Simulation summary

| compound | symmetry | method | average electron effective mass [m_0] | lab value |
|---|---|---|---|---|
| BaCd2F8Sr | I-4 | r2SCAN meta-GGA | 0.56 | - |
| Bi2CaO4 | C2/m | r2SCAN meta-GGA | 0.51 | - |
| RaCrTeO6 | C2 | r2SCAN meta-GGA | 16.00 | - |
| B1 IRb | - | r2SCAN+rVV10 | 0.35 | electron mass = 0.365 mₑ (the bare band mass, the polaron's being 0.72) |
| FFeNbO3 | P21/m | r2SCAN+U | 3.20 | - |
| NaRb3Se8U3 | C2/m | r2SCAN+rVV10 | 3.40 | - |
| CsCdPdF5 | Imma | r2SCAN meta-GGA | 2.40 | - |
| iridarsenite (As2Ir) | - | r2SCAN meta-GGA | 1.30 | - |
| B4Ga3O12Sn | R32 | r2SCAN meta-GGA | 3.30 | - |
| Rb2KZrOF5 | I4mm | r2SCAN meta-GGA | 0.55 | - |
| Y2ZnO4 | Fd-3m | r2SCAN meta-GGA | 0.38 | - |
| KY(TeO3)2 | Pnma | r2SCAN meta-GGA | 1.70 | - |
| Ag2Cl8TcTl | P-1 | r2SCAN+rVV10 | 3.20 | - |
| Sb3O(PO4)3 | P21/m | r2SCAN meta-GGA | 1.00 | - |
| C7H3NO4Pb | P21/c | r2SCAN+rVV10 | 5.40 | - |
| Tl2ReBr6 | P-1 | r2SCAN+rVV10 | 2.00 | - |
| BaCsF6Ti | Imma | r2SCAN+U | 10.00 | - |
| C7H5MnNO5 | P21/c | r2SCAN+rVV10 | 11.00 | - |
| Rb2SrMnF6 | Fm-3m | r2SCAN+U | 0.50 | - |
| Ca3Si2Sr | Pmc21 | r2SCAN meta-GGA | 0.28 | - |
| Br8Mn2NaRb3 | P-3m1 | r2SCAN+U+rVV10 | 0.48 | - |
| Ca4F2O7Si2 | P21/c | r2SCAN meta-GGA | 0.54 | - |
| CsS2Tb | P63/mmc | r2SCAN+rVV10 | 0.50 | - |
| CaGeTe2 | R-3m | r2SCAN+rVV10 | 0.35 | - |